GdAu2In (Fm-3m): calculated and measured properties

Lattice constant a: measured: 6.94 Å (Heusler type, 298 K, cubic cell doubled relative to CsCl cell) | calculated: PBEsol 6.926 Å
Volume: measured: 20.89 Å³/atom (diffraction) | calculated: PBEsol 20.77 Å³/atom; SevenNet-l3i5 (machine-learned potential) 21.98 Å³/atom; PBE 22.01 Å³/atom; r²SCAN 21.4 Å³/atom